HSE06 hybrid DFT run on cadmium telluromolybdate (CdMoTeO6) (space group No. 113) finished: theoretical Eg^dir = 4.47 eV, theoretical band gap with SOC = 4.35 eV; vs expt.: band gap 3.59 eV (tetragonal)
r²SCAN+rVV10 run on chromium trifluoride (CrF3) (space group No. 70) finished: maximum local magnetic moment = 2.41 Bohr magnetons, Js = 0.68 T, energy of the lowest non-ferromagnetic order relative to the ferromagnetic state = 3 meV per magnetic atom; vs expt.: CrF3 (rhombohedral VF3 type, R-3c): ordered moment 3 μB (for Cr, neutron diffraction)
DFT (PBE) run on PdTiF8 (space group No. 44) finished: density ρ = 3.72 g/cm3, formation energy with respect to competing phases = 21 meV per atom, cohesion energy = 4.08 eV/atom
r2SCAN meta-GGA run on Mn2Ni4InSn (space group No. 123) finished: volume per atom = 13.6 Å3/atom
r²SCAN+U fit to orders run on γ-Ti3O5 (space group C2/c), transition: Curie finished: paramagnetic Curie temperature θp by total-energy mapping of magnetic orders = 55 K
r²SCANh run on RbLi3F4 (space group I-42m) finished: volume per atom = 12.7 Å3/atom
r2SCAN meta-GGA run on Li4Pd5O12 (space group C2/c) finished: density ρ = 5.52 g/cm3, formation energy with respect to competing phases = -9 meV per atom, cohesion energy = 3.95 eV/atom
HSE06 hybrid DFT run on copper diphosphide (CuP2) (space group No. 14) finished: volume per atom = 16.7 Å3/atom; vs expt.: volume 16.14 Å³/atom (diffraction)
r²SCAN+U run on SrBiO3 (space group R-3) finished: theoretical band gap Eg = 0.86 eV
r2SCAN meta-GGA run on CrNbF6 (space group I4/mmm) finished: theoretical Eg^dir = 0.94 eV
r2SCAN meta-GGA run on CsBaCuF5 (space group No. 15) finished: formation energy per atom = -2.91 eV/atom
r²SCAN+U run on MgMoO2(SeO4) (space group P21212) finished: formation energy per atom = -1.84 eV/atom
r²SCAN+U run on Ca4MnO5 (space group C2/m) finished: net spin moment = 0.00 μ_B/atom
r2SCAN meta-GGA run on LaNi4Zn (space group No. 65) finished: density ρ = 8.39 g/cm3, cohesion energy = 4.31 eV/atom, DOS(EF) = 0.642 per eV per atom
r2SCAN meta-GGA run on GdB2C2 (space group No. 127) finished: G-modulus = 131 GPa, elastic modulus = 317 GPa
r2SCAN meta-GGA run on Sr2Th3Pa2O13 (space group No. 160) finished: net spin moment = 0.00 μ_B/atom
r²SCAN+rVV10 run on CdZnS2 (space group I-42d) finished: volume per atom = 22.0 Å3/atom
r²SCAN+rVV10 run on K2Ti6O12S (space group No. 12) finished: formation energy per atom = -3.08 eV/atom
r²SCAN+rVV10 run on K2CoBr4 (space group P21/m) finished: formation energy per atom = -1.41 eV/atom
HSE06 hybrid DFT run on KCdP (space group No. 187) finished: theoretical Eg^dir = 0.98 eV
DFT (PBE) run on Li3Sc2Al2B2 (space group No. 187) finished: formation energy per atom = -0.33 eV/atom
DFT (PBE) run on CsCa4Bi3 (space group No. 123) finished: density ρ = 4.31 g/cm3, formation energy with respect to competing phases = 91 meV per atom, cohesion energy = 2.72 eV/atom
r2SCAN meta-GGA run on Co2BeGe2 (space group I4/mmm) finished: maximum local magnetic moment = 1.07 Bohr magnetons, Js = 0.00 T, magnitude of the spin polarisation of the Fermi-level density of states = 0.0 %, energy of the lowest non-ferromagnetic order relative to the ferromagnetic state = -8 meV per magnetic atom
a fit to the RPA's screening (on r²SCAN's bands) run on Rb2ZnGeSe4 (space group I-42m) finished: range-separation parameter = 1.20 Å⁻¹